Q: What does PET-OMAD-S (machine-learned potential) give for TiAg2Sb [P4/mmm]?
A: The lowest q = 0 optical phonon frequency ν_opt (minus sign if imaginary) is 67.03 1/cm.

Task: estimate the DFT-LDA result for SnAlAg2 [P4/mmm].
Answer: electronic DOS in a window of about ±0.2 eV centered on the Fermi energy 0.310 states/eV per atom, C11 132.4 GPa, C12 71.17 GPa, C13 75.22 GPa, C33 135.0 GPa and C44 -8.92 GPa

Q: What does AM05 give for AlNi2Mg [P4/mmm] (+2.25% uniaxial strain along [110])?
A: The electronic DOS in a window of about ±0.2 eV centered on the Fermi energy is 0.535 states/eV per atom, the ⟨v_F⟩ is 5.037 10⁵ m/s, the strain-induced change in total energy is 2.774 meV per atom and the stress along the uniaxial loading direction (positive for tension) is 3.497 GPa.

As measured, ZnAu (Pm-3m) has a volume of 15.58 Å³/atom (diffraction).
Task: estimate the PET-OMAD-S (machine-learned potential) result for ZnAu [P-6m2].
Answer: cell volume per atom 17.9 Å³ per atom

Q: What does MACE-MPA-0 (machine-learned potential) give for Bi2YLaO4Se2 [Amm2]?
A: The cell volume per atom is 19.4 Å³ per atom.

Task: estimate the HSE06 hybrid DFT result for AlNaS2 [C2/c].
Answer: mean interatomic distance between sulfur and its 2 nearest neighbouring atoms 2.260 angstrom

Q: What does PET-OMAD-S (machine-learned potential) give for Bi2NbHf3P2 [P3m1]?
A: The Voigt–Reuss–Hill shear modulus is 59.24 GPa, the Young's modulus E in the Hill approximation is 152.8 GPa, the C11 is 173.4 GPa, the C12 is 83.58 GPa, the C13 is 100.9 GPa and the C33 is 174.4 GPa.

Q: What does HSE06 hybrid DFT give for GaAg2YS4 [I-4]?
A: The theoretical direct gap E_g,dir is 2.901 eV.

Task: estimate the r2SCAN+D3(BJ) result for Al2Au2Se3S [Pm].
Answer: cell volume per atom 24.6 Å³ per atom

Task: estimate the r2SCAN meta-GGA result for PdZnSrGe2 [I-4m2].
Answer: ΔE_f -0.60 eV atom⁻¹

Q: What does r2SCAN meta-GGA give for HgZnSeTe [P3m1] (-3% biaxial strain in the (001) plane)?
A: The lowest q = 0 optical phonon frequency ν_opt (minus sign if imaginary) is 18.99 1/cm.

Task: estimate the HISS result for Mg2V2O7 [P-1].
Answer: theoretical direct gap E_g,dir 5.040 eV

Q: What does r2SCAN+D4 give for Sr2Al3GaS4Se4 [Pm]?
A: The theoretical VBM–CBM gap is 3.50 eV.

Task: estimate the r2SCAN meta-GGA result for AuAg2RbS2 [C2/m] (-1.6% biaxial strain in the (010) plane).
Answer: theoretical direct gap E_g,dir 2.317 eV

Task: estimate the PET-MAD-S 1.6 (machine-learned potential) result for Al2Ga2AsSb3 [P3m1] (+2% biaxial strain in the (11-20) plane) (remark: without LO-TO splitting).
Answer: top zone-centre optical mode 318 1/cm

Q: What does DFT (PBEsol) give for TaZrCrMo3 [R3m] (remark: without LO-TO splitting)?
A: The top zone-centre optical mode is 365 1/cm.

Task: estimate the DFT (PBEsol) result for AlPdNb [P63/mmc].
Answer: electrical resistivity at 300 K 35.0 μΩ·cm

Q: What does r2SCAN meta-GGA give for AuNbTi [P4/nmm]?
A: The electronic DOS in a window of about ±0.2 eV centered on the Fermi energy is 0.866 states/eV per atom.

Task: estimate the GW (G0W0 from r2SCAN) result for Ag2GeCdCl6 [R3].
Answer: theoretical direct gap E_g,dir 4.444 eV

Q: What does HSE06 hybrid DFT give for SnCuNb4 [I422]?
A: The theoretical VBM–CBM gap is 0.00 eV.

Task: estimate the optB88-vdW result for K2AsBr5 [C2] (remark: doubtful: it includes the strain energy of another functional's geometry).
Answer: ΔE_f -1.34 eV atom⁻¹

Task: estimate the r2SCAN meta-GGA result for Al2Au2SeS3 [C2] (on the lattice of Ag2Al2SeS3).
Answer: lowest q = 0 optical phonon frequency ν_opt (minus sign if imaginary) 36.33 1/cm

Q: What does DFT (PBEsol) give for Al5In2As5P2 [R3m]?
A: The cell volume per atom is 23.5 Å³ per atom.

Q: What does HISS+SOC give for AlMgPt6 [Fm-3m]?
A: The electronic DOS in a window of about ±0.2 eV centered on the Fermi energy is 0.511 states/eV per atom.

Q: What does optB88-vdW give for InZnBa [C2/m]?
A: The electronic DOS in a window of about ±0.2 eV centered on the Fermi energy is 0.782 states/eV per atom.

Q: What does PET-OMAD-S (machine-learned potential) give for Lu3MgO [Pm-3m] (+1% biaxial strain in the (111) plane)?
A: The cell volume per atom is 20.3 Å³ per atom.

Task: estimate the BEEF-vdW result for Cu3W [Pmm2] (on the lattice of WAl3).
Answer: theoretical VBM–CBM gap 0.00 eV

Task: estimate the DFT (PBEsol) result for GaZnYMg [F-43m] (on the lattice of MgYAuGa).
Answer: electronic DOS in a window of about ±0.2 eV centered on the Fermi energy 0.240 states/eV per atom, ⟨v_F⟩ 5.708 10⁵ m/s, free-carrier plasma energy averaged over all directions 4.269 eV and mean ρ_0 × λ over crystal directions 20.32 10⁻¹⁶ Ω m²

Task: estimate the PET-MAD-S 1.6 (machine-learned potential) result for AlRaO6I [P312].
Answer: compression modulus 93 GPa

Task: estimate the SevenNet-l3i5 (machine-learned potential) result for HfSrP2O8 [P-3].
Answer: C44 38.25 GPa, Hill-averaged Poisson ratio 0.292, polycrystalline longitudinal sound velocity 5.139 km/s, v_t (polycrystal) 2.786 km/s and Debye temperature derived from elastic moduli 380.2 K

Task: estimate the r2SCAN meta-GGA result for Pd2Ba2SiGe5 [Amm2] (+2.4% shear strain between [010] and [100]).
Answer: lowest q = 0 optical phonon frequency ν_opt (minus sign if imaginary) 79.81 1/cm

Task: estimate the r2SCAN meta-GGA result for CaHf2Ir2 [I4/mmm] (on the lattice of CaNb2Ir2).
Answer: electrical resistivity at 300 K 32.9 μΩ·cm